Calculated properties

Within PBEsol, KBe2(BO3)F2 (R32, rhombohedral) is found to have a theoretical smallest direct gap of 6.14 eV. Experimentally, it has an optical gap of 8.43 eV (UV absorption edge).
CuCoF6 (R-3, rhombohedral) was studied in HSE06, where its theoretical smallest direct gap equals 3.02 eV and its mass density equals 4.51 g/cm³.
Within HSE06, K2SnGeF6 (R3, rhombohedral) is found to have a theoretical smallest direct gap of 5.62 eV.
B3O4Cl (P21, monoclinic) was studied in r²SCAN+rVV10, where its theoretical smallest direct gap equals 7.01 eV.